Calculated properties

According to DFT (PBEsol), a (110) film of BP (about 10 Å thick) has an electron affinity of 5.17 eV.

According to DFT (PBEsol), wurtzite zinc(II) sulfide has a volume of 19.2 Å³ per atom. Measurements on ZnS (P63mc) find a volume of 19.81 Å³/atom (diffraction).

At the DFT (PBE) level, Al5PAs4 (space group R3m) shows a formation energy of -0.51 eV per atom.

According to HSE06 hybrid DFT, a two-dimensional structure of HfSSe (space group P3m1) (4 layers) (remark: doubtful) has an electron affinity of 4.83 eV.

At the DFT (PBEsol) level, the (11-20) surface of PdAuSn2 (space group P-3m1) (6.2 Å film) shows a surface energy of 0.96 J/m².

According to DFT-LDA, the (100) surface of GaAlN2 (space group Pmn21) (4.8 Å film) has an electron affinity of 4.23 eV.

According to DFT (PBE), a neutral Ti-on-Co antisite defect (site 2 of 2) in TiMoCo6 (space group P-6m2) (24-atom cell, from the pure elements) has a formation energy of 0.25 eV.

At the DFT (PBEsol) level, a neutral Cd-on-Te antisite defect (next to 3 Cd and 1 Mg) in MgCdTe2 (space group R3m) (under -2% of biaxial strain in the (0001) plane ({111} on the underlying cubic axes), 28-atom cell) shows a mean outward shift of the defect site's first shell of neighbours of -0.173 Å and a largest shift of a host atom of 0.808 Å.

According to DFT (PBE), a two-dimensional structure of Ga2SeS has a lattice constant a of 6.458 Å and a height between the outermost atoms of 4.921 Å.

According to DFT (PBEsol), a neutral vacancy on the K sublattice in monoclinic KO3Cl (40-atom cell) has a calculated widest gap near the Fermi level of 5.380 eV and a calculated gap between filled and empty levels of 0.000 eV. In the lab, undoped KO3Cl (P21/m) shows a band gap of 8.0 eV (reflection and photoemission yield spectra).

At the HSE06@PBE level, the (010) surface of PbSn2O3 (space group P21/m) (7.9 Å film) shows an ionization energy of 4.84 eV.

According to r2SCAN+SOC, lautite (CuAsS) (remark: doubtful: it includes the strain energy of another functional's geometry) has a formation energy of -0.26 eV per atom. In the lab, it shows a formation enthalpy of -64.3 kJ/mol (at 298 K, by electromotive force measurements).